Computed values

r2SCAN+rVV10 with HSE06 band edges run on LiH(100) on an InGaAs2(112) [zincblende (110)] substrate finished: valence band lineup (LiH measured from InGaAs2) = -2.17 eV, conduction band lineup (LiH measured from InGaAs2) = 1.23 eV
r2SCAN+rVV10 run on F-43m CdTe(110) on I-42d CuAlSe2(110) finished: ideal work of separation = 0.315 J m-2, minimum interfacial distance = 2.69 Å, interfacial dipole shift = -0.575 eV
r2SCAN+rVV10 run on Co(0001) on ZrN(110) (rock salt structure) finished: ideal work of separation = 3.28 J m-2, adhesion energy Wad (capped at twice the metal's surface energy) = 3.28 J m-2, Young–Dupré contact angle = 73.4 deg, film–substrate separation = 2.17 Å
r2SCAN+rVV10 with HSE06 band edges run on Fm-3m PbS(110) on Fddd Ag2SO4(011), fit 2 finished: valence band lineup (PbS measured from Ag2SO4) = 1.58 eV, conduction band lineup (PbS measured from Ag2SO4) = -1.14 eV
DFT-r2SCAN run on MoN [P63/mmc, hexagonal] finished: bulk elastic modulus = 372 GPa [measured: MoN (hexagonal delta, P63mc): bulk modulus 335 GPa (powder, synchrotron XRD in diamond-anvil cell)]
r2SCAN+rVV10 run on ZnSe(110)/ThSe2(001) stack finished: ideal work of separation = 0.498 J m-2, minimum interfacial distance = 2.49 Å, interfacial dipole shift = 0.290 eV
r2SCAN+rVV10 with HSE06 band edges run on CdTe(110) on an YNiBi(110) substrate finished: valence band lineup (CdTe measured from YNiBi) = -1.45 eV, conduction band lineup (CdTe measured from YNiBi) = -0.378 eV
r2SCAN+rVV10 with HSE06 band edges run on DyH2(111)/Si(110) interface (remark: this method failed a lab check: a barrier's change between two metals on one substrate; 4f levels left out) finished: n-SBH = 0.841 eV, p-SBH = 0.275 eV
r2SCAN+rVV10 with HSE06 band edges run on CdZnTe2(001) [zincblende (100)] on a CsH(100) substrate finished: valence band lineup (CdZnTe2 measured from CsH) = 1.09 eV, conduction band lineup (CdZnTe2 measured from CsH) = -0.600 eV
r2SCAN+rVV10 run on P-62m Pd2Si(11-21) on R-3c Ga2O3(01-12) finished: minimum interfacial distance = 1.68 Å, interfacial dipole shift = 0.492 eV
r2SCAN+rVV10 run on P41212 TeO2(101) on P63/mmc MoSe2(0001) finished: ideal work of separation = 0.272 J m-2, minimum interfacial distance = 3.28 Å, interfacial dipole shift = -0.000690 eV
DFT-r2SCAN run on Ba2MgAsP [Cmc21, orthorhombic] finished: V/N = 31.7 A^3/atom
DFT-r2SCAN run on Pt6Cu5Ge [Cmmm, orthorhombic] finished: elastic shear modulus = 64 GPa, Young's modulus = 174 GPa
r2SCAN+rVV10 run on V2AlC(0001)/Ru(10-10) stack, coincidence cell 3 finished: ideal work of separation = 5.87 J m-2, minimum interfacial distance = 2.20 Å, V_CPD = -0.0912 eV
r2SCAN+rVV10 run on Te(10-10)/GdNbO4(010) stack finished: ideal work of separation = 0.257 J m-2, minimum interfacial distance = 2.82 Å, interfacial dipole shift = -0.0615 eV
r2SCAN+rVV10 with HSE06 band edges run on KSmS2(10-14) on a GaAs(110) substrate (remark: 4f levels left out) finished: valence band lineup (KSmS2 measured from GaAs) = -1.37 eV, conduction band lineup (KSmS2 measured from GaAs) = 0.420 eV